Q: What does PET-OMat-S (machine-learned potential) give for Co₆Ge₅NiZr [P-6m2, hexagonal]?
A: The bulk modulus B0 is 171 GPa.

Task: estimate the SevenNet-l3i5 (machine-learned potential) result for Br₆Cs₂HgIn [P4/mmm, tetragonal].
Answer: bulk modulus B0 21 GPa

Q: What does r2SCAN give for AlBi₂In [Amm2, orthorhombic]?
A: The bulk modulus B0 is 42 GPa.

Q: What does MACE-MPA-0 (machine-learned potential) give for Ag4In7Sn [P-43m]?
A: The bulk modulus B0 is 43 GPa.

Q: What does MACE-MPA-0 (machine-learned potential) give for CoFe₂Pd [Pmmm, orthorhombic]?
A: The bulk modulus B0 is 172 GPa.

Q: What does PET-OMat-S (machine-learned potential) give for Al₃AsPSb [Cm, monoclinic]?
A: The bulk modulus B0 is 64 GPa.

Task: estimate the PBEsol result for CdPtSeTe [P4/mmm, tetragonal].
Answer: bulk modulus B0 98 GPa

Q: What does PET-OMat-S (machine-learned potential) give for MnVZn [Ama2, orthorhombic]?
A: The bulk modulus B0 is 119 GPa.

Q: What does PBEsol give for L12 Pt₃Sc?
A: The bulk modulus B0 is 229 GPa.

Q: What does vdW-DF-cx give for B1 MgSe?
A: The bulk modulus B0 is 65 GPa.
As measured, it has a bulk modulus of 62.8 GPa (powder, energy-dispersive X-ray diffraction under pressure).

Task: estimate the PET-MAD-S 1.6 (machine-learned potential) result for Cd₂SSe [R-3m, rhombohedral].
Answer: bulk modulus B0 73 GPa

Q: What does EAM (force field) give for Fe₃Pb₂ [R-3m, rhombohedral]?
A: The bulk modulus B0 is 83 GPa.

Task: estimate the vdW-DF result for Sb [R-3m, rhombohedral].
Answer: bulk modulus B0 46 GPa
As measured, Sb (rhombohedral, R-3m) has a bulk modulus of 38.2 GPa.

Task: estimate the PBE result for Al₅As₂P₃ [I-4m2, tetragonal].
Answer: bulk modulus B0 76 GPa

Task: estimate the PBE+D3(BJ) result for Se₈W₃Zr [P-6m2, hexagonal].
Answer: bulk modulus B0 51 GPa

Q: What does SevenNet-0 (machine-learned potential) give for Cd2Hg2SeTe3 [Pm]?
A: The bulk modulus B0 is 36 GPa.

Task: estimate the SevenNet-l3i5 (machine-learned potential) result for YTaO4 [Pmn21].
Answer: bulk modulus B0 100 GPa

Task: estimate the MACE-MPA-0 (machine-learned potential) result for NbP₂Ta [Pmm2, orthorhombic].
Answer: bulk modulus B0 190 GPa

Task: estimate the PBE result for Pd [Fm-3m].
Answer: bulk modulus B0 167 GPa
When it is measured, the bulk modulus is 180 GPa (fcc).

Task: estimate the PET-OMAD-S (machine-learned potential) result for AlInSb₂ [P3m1, trigonal].
Answer: bulk modulus B0 46 GPa

Q: What does PBEsol give for Ga₃PSb₂ [Imm2, orthorhombic] (same cell size and shape as Ga₃PAs₂)?
A: The bulk modulus B0 is 117 GPa.

Q: What does r2SCAN give for LaSc2AlN4 [P2/m] (on the lattice of YSc2AlN4)?
A: The bulk modulus B0 is 250 GPa.

Task: estimate the LDA result for O₃SnSr [Pm-3m, cubic] (same cell size and shape as BaSnO₃).
Answer: bulk modulus B0 134 GPa

Q: What does SevenNet-0 (machine-learned potential) give for TaNbN2 [P3m1]?
A: The bulk modulus B0 is 209 GPa.

Q: What does EAM (force field) give for CoCu [P-6m2]?
A: The bulk modulus B0 is 141 GPa.

Task: estimate the PET-OMat-S (machine-learned potential) result for CaS₂Sn [Cmmm, orthorhombic].
Answer: bulk modulus B0 55 GPa

Q: What does PBE give for Al₅Co [P4/mmm, tetragonal]?
A: The bulk modulus B0 is 98 GPa.

Task: estimate the PBEsol result for Bi₂O₂Se [I4/mmm, tetragonal].
Answer: bulk modulus B0 88 GPa

Q: What does PET-OMat-S (machine-learned potential) give for Ir₃Mn₂Ni₃ [P4mm, tetragonal]?
A: The bulk modulus B0 is 196 GPa.

Q: What does SevenNet-0 (machine-learned potential) give for Mn2CoO3 [P-3m1]?
A: The bulk modulus B0 is 123 GPa.

Q: What does SevenNet-l3i5 (machine-learned potential) give for GaLaO₃ [C2/m, monoclinic]?
A: The bulk modulus B0 is 114 GPa.
Measurements on GaLaO3 (Pnma) find a bulk modulus of 172 GPa (isothermal equation of state from diffraction to 2.2 GPa).

Task: estimate the PET-OMAD-S (machine-learned potential) result for Hg6S3Se2Te [Cm].
Answer: bulk modulus B0 50 GPa